Calculated properties

Formula & Symmetry & Case & measured & Method & Result \\
\hline
orthorhombic ThAlF7 & P212121, #19 & (101) slab & - & r²SCAN & surface energy 0.65 J m⁻² \\
triclinic Cu2K4Te2S & P-1, #2 & nickel-on-copper substitution (Ni_Cu) & - & r²SCAN, against HSE06's band edges & donor depth below Ec 1.33 eV; deepest defect transition level, from the nearer of the VBM and CBM 0.52 eV; classical carrier capture barrier ΔEb 0.79 eV; acceptor-related photoluminescence band maximum ħω_max 1.01 eV \\
trigonal Zn2CuNiSb & P3m1, #156 & - & - & r²SCAN+rVV10 & shear modulus G 44 GPa; Young modulus 116 GPa \\
rhombohedral Ni3CoAs8 & R-3, #148 & (0001) slab, no spin & - & r²SCAN & surface energy 1.16 J m⁻² \\
cubic Al3Cu3Ni2 & Pn-3m, #224 & - & - & r²SCAN & B0 163 GPa \\
tetragonal HgK2O2 & I4/mmm, #139 & - & volume 21.42 Å³/atom (diffraction) & r²SCAN & mean atomic volume 21.2 A^3/atom \\
triclinic H8Si12C4O23F2 & P1, #1 & - & - & HSE06 & computed minimum vertical gap between the valence and conduction bands 6.10 eV \\
trigonal Be13Ba & P-3, #147 & - & - & r²SCAN & ρ_calc 2.70 g/cm^3; energy above the convex hull of competing phases 43 meV atom⁻¹; cohesive energy of the solid 3.63 eV atom⁻¹; DOS at the Fermi level 0.20 per eV per atom \\
LiCuO2 & P21/m & - & - & r²SCAN+U & net magnetization 0.00 μ_B/atom \\
hexagonal Nb4Hf2Ge3C4 & P-6m2, #187 & - & - & r²SCAN & B0 201 GPa \\
tetragonal PtPdSe2 & P42/m, #84 & - & - & r²SCAN & net magnetization 0.00 μ_B/atom \\
3R-molybdenum(IV) sulfide & R3m, #160 & - & - & DD-r²SCANH with spin-orbit coupling & DD-r2SCANH minimum direct gap minus fundamental gap 0.69 eV \\